{"formula": "ZnCo2Se4", "sg": "P-3m1", "xc": "r2SCAN", "largest atom-resolved magnetic moment [μ_B]": 2.16, "spontaneous magnetization [T]": 0.00, "absolute spin polarisation at the Fermi level [%]": 0.0, "E(lowest non-FM order) − E(FM) [meV per magnetic atom]": -27}
{"formula": "beta-LiVO(PO₄)", "xc": "r2SCAN+U", "largest atom-resolved magnetic moment [μ_B]": 0.73, "spontaneous magnetization [T]": 0.00, "E(lowest non-FM order) − E(FM) [meV per magnetic atom]": -2}
{"formula": "trigonal Nb₂VO₄", "sg": "P3̄m1", "xc": "r2SCAN", "largest atom-resolved magnetic moment [μ_B]": 2.09, "spontaneous magnetization [T]": 0.00, "E(lowest non-FM order) − E(FM) [meV per magnetic atom]": -257}
{"formula": "Sr3Co2O5(OH)2", "sg": "P-1", "xc": "r2SCAN+rVV10", "largest atom-resolved magnetic moment [μ_B]": 2.63, "spontaneous magnetization [T]": 0.00}
{"formula": "CeCuSbF", "sg": "P4/nmm", "xc": "r2SCAN", "largest atom-resolved magnetic moment [μ_B]": 1.01, "spontaneous magnetization [T]": 0.00, "E(lowest non-FM order) − E(FM) [meV per magnetic atom]": -39}
{"formula": "cubic GdPdAgIn", "sg": "F4̄3m", "xc": "r2SCAN", "largest atom-resolved magnetic moment [μ_B]": 7.11, "spontaneous magnetization [T]": 0.00, "absolute spin polarisation at the Fermi level [%]": 0.0, "E(lowest non-FM order) − E(FM) [meV per magnetic atom]": -1}
{"formula": "monoclinic Fe₂Al₂O₅(OH)₃", "sg": "Pm", "xc": "r2SCAN+rVV10", "largest atom-resolved magnetic moment [μ_B]": 3.79, "spontaneous magnetization [T]": 0.00, "E(lowest non-FM order) − E(FM) [meV per magnetic atom]": -110.9}
{"formula": "hexagonal VWC₂", "sg": "P6₃/mmc", "xc": "r2SCAN", "largest atom-resolved magnetic moment [μ_B]": 0.72, "spontaneous magnetization [T]": 0.00, "absolute spin polarisation at the Fermi level [%]": 0.0, "E(lowest non-FM order) − E(FM) [meV per magnetic atom]": -5}
{"formula": "triclinic Ca₅Fe₃O₁₂", "sg": "P1̄", "xc": "r2SCAN+U", "remark": "the magnetic order is undecided", "largest atom-resolved magnetic moment [μ_B]": 3.26, "spontaneous magnetization [T]": 0.61, "absolute spin polarisation at the Fermi level [%]": 29, "E(lowest non-FM order) − E(FM) [meV per magnetic atom]": 1}
{"formula": "Mg3NiO4", "sg": "Pm-3m", "xc": "r2SCAN+U+rVV10", "largest atom-resolved magnetic moment [μ_B]": 1.64, "spontaneous magnetization [T]": 0.00, "E(lowest non-FM order) − E(FM) [meV per magnetic atom]": -141}
{"formula": "CeMn2", "sg": "Fd-3m", "xc": "r2SCAN", "largest atom-resolved magnetic moment [μ_B]": 3.73, "spontaneous magnetization [T]": 0.00, "absolute spin polarisation at the Fermi level [%]": 0.0}
{"formula": "LiTi₂O₄ spinel", "xc": "r2SCAN", "largest atom-resolved magnetic moment [μ_B]": 0.20, "spontaneous magnetization [T]": 0.09, "absolute spin polarisation at the Fermi level [%]": 23, "E(lowest non-FM order) − E(FM) [meV per magnetic atom]": 4}
{"formula": "orthorhombic ErMnC₂", "sg": "Amm2", "xc": "r2SCAN", "remark": "4f moments left out", "largest atom-resolved magnetic moment [μ_B]": 2.45, "spontaneous magnetization [T]": 0.58, "absolute spin polarisation at the Fermi level [%]": 26, "E(lowest non-FM order) − E(FM) [meV per magnetic atom]": 19}
{"formula": "RbGaMoI7", "sg": "Cmc21", "xc": "r2SCAN+rVV10", "largest atom-resolved magnetic moment [μ_B]": 2.14, "spontaneous magnetization [T]": 0.00, "E(lowest non-FM order) − E(FM) [meV per magnetic atom]": -211}
{"formula": "tetragonal MnCrMoO₆", "sg": "P4₂nm", "xc": "r2SCAN+U", "largest atom-resolved magnetic moment [μ_B]": 2.84, "spontaneous magnetization [T]": 0.89, "E(lowest non-FM order) − E(FM) [meV per magnetic atom]": 25}
{"formula": "LiLa2RuO6", "sg": "R-3", "xc": "r2SCAN+rVV10", "largest atom-resolved magnetic moment [μ_B]": 1.54, "spontaneous magnetization [T]": 0.00, "E(lowest non-FM order) − E(FM) [meV per magnetic atom]": -29, "expt.": "LiLa2RuO6 (P21/c): ordered moment = 2.2 μB (for Ru, give or take 0.2, by neutron diffraction)"}
{"formula": "rhombohedral Gd₂Ni₁₇", "sg": "R3̄m", "xc": "r2SCAN", "largest atom-resolved magnetic moment [μ_B]": 7.12, "spontaneous magnetization [T]": 0.26, "absolute spin polarisation at the Fermi level [%]": 72, "E(lowest non-FM order) − E(FM) [meV per magnetic atom]": -7, "expt.": "Gd2Ni17 (P63/mmc): saturation moment per atom = 0.463 μB"}
{"formula": "Mn2SiO4", "sg": "Fd-3m", "xc": "r2SCAN", "largest atom-resolved magnetic moment [μ_B]": 4.15, "spontaneous magnetization [T]": 0.00, "E(lowest non-FM order) − E(FM) [meV per magnetic atom]": -109, "expt.": "Mn2SiO4 (tephroite, Pnma): ordered moment = 4.33 μB (single crystal, for Mn, 20 K, M2 site, antiferromagnetic component, in applied magnetic field, polarized neutron diffraction)"}
{"formula": "cubic perovskite BaCoO₃", "xc": "r2SCAN+U", "largest atom-resolved magnetic moment [μ_B]": 2.58, "spontaneous magnetization [T]": 0.59, "absolute spin polarisation at the Fermi level [%]": 23, "E(lowest non-FM order) − E(FM) [meV per magnetic atom]": 11, "expt.": "BaCoO3 (P63/mmc): ordered moment = 0.53 μB (for Co, by neutron diffraction, on a powder)"}
{"formula": "monoclinic RbReBr₅", "sg": "C2/m", "xc": "r2SCAN+rVV10", "remark": "the magnetic order is undecided", "largest atom-resolved magnetic moment [μ_B]": 1.96, "spontaneous magnetization [T]": 0.16, "absolute spin polarisation at the Fermi level [%]": 100, "E(lowest non-FM order) − E(FM) [meV per magnetic atom]": 1}
{"formula": "monoclinic Li₄CrV₃O₈", "sg": "C2/m", "xc": "r2SCAN+U", "remark": "the magnetic order is undecided", "largest atom-resolved magnetic moment [μ_B]": 2.38, "spontaneous magnetization [T]": 0.25, "E(lowest non-FM order) − E(FM) [meV per magnetic atom]": -45}
{"formula": "rhombohedral RbMnCl₄", "sg": "R3̄", "xc": "HSE06", "largest atom-resolved magnetic moment [μ_B]": 3.70, "spontaneous magnetization [T]": 0.26, "E(lowest non-FM order) − E(FM) [meV per magnetic atom]": 14}
{"formula": "trigonal Co₉O", "sg": "P3̄m1", "xc": "PBE", "largest atom-resolved magnetic moment [μ_B]": 1.78, "spontaneous magnetization [T]": 1.39, "absolute spin polarisation at the Fermi level [%]": 58, "E(lowest non-FM order) − E(FM) [meV per magnetic atom]": 15}
{"formula": "CrNbCl2F4", "sg": "C2/c", "xc": "r2SCAN+U", "largest atom-resolved magnetic moment [μ_B]": 3.01, "spontaneous magnetization [T]": 0.06, "E(lowest non-FM order) − E(FM) [meV per magnetic atom]": -5}
{"formula": "monoclinic Ba₂Mn₃O₈", "sg": "C2/m", "xc": "PBE", "largest atom-resolved magnetic moment [μ_B]": 2.39, "spontaneous magnetization [T]": 0.00, "E(lowest non-FM order) − E(FM) [meV per magnetic atom]": -50}
{"formula": "orthorhombic Tl₂CuNiCl₆", "sg": "Cmmm", "xc": "r2SCAN", "largest atom-resolved magnetic moment [μ_B]": 1.48, "spontaneous magnetization [T]": 0.00, "E(lowest non-FM order) − E(FM) [meV per magnetic atom]": -60}
{"formula": "NaFeO2", "sg": "C2/c", "xc": "r2SCAN+U", "largest atom-resolved magnetic moment [μ_B]": 3.68, "spontaneous magnetization [T]": 0.00, "E(lowest non-FM order) − E(FM) [meV per magnetic atom]": -307, "expt.": "NaFeO2 (R-3m): saturation moment per atom = 1.25 μB (in a saturating field, pulsed-field magnetization to 25 T); NaFeO2 (β, Pna21): ordered moment = 4.2 μB (for Fe, 290 K)"}
{"formula": "tetragonal BaCrIr₅P₂", "sg": "P4/mmm", "xc": "r2SCAN", "largest atom-resolved magnetic moment [μ_B]": 2.05, "spontaneous magnetization [T]": 0.00, "absolute spin polarisation at the Fermi level [%]": 0.0, "E(lowest non-FM order) − E(FM) [meV per magnetic atom]": -1}
{"formula": "tetragonal NaV₂HSe₂", "sg": "P4/mmm", "xc": "r2SCAN+rVV10", "largest atom-resolved magnetic moment [μ_B]": 1.62, "spontaneous magnetization [T]": 0.00, "E(lowest non-FM order) − E(FM) [meV per magnetic atom]": -421.4}
{"formula": "CsTiO2", "sg": "I-4", "xc": "r2SCAN+U", "largest atom-resolved magnetic moment [μ_B]": 0.66, "spontaneous magnetization [T]": 0.15, "E(lowest non-FM order) − E(FM) [meV per magnetic atom]": 9}
{"formula": "monoclinic Fe₂(NH₃)₂S₃", "sg": "C2", "xc": "r2SCAN", "largest atom-resolved magnetic moment [μ_B]": 3.26, "spontaneous magnetization [T]": 0.00, "E(lowest non-FM order) − E(FM) [meV per magnetic atom]": -527}
{"formula": "tetragonal FeIn₂O₄", "sg": "I4₁/amd", "xc": "r2SCAN+U", "largest atom-resolved magnetic moment [μ_B]": 3.41, "spontaneous magnetization [T]": 0.00, "E(lowest non-FM order) − E(FM) [meV per magnetic atom]": -6}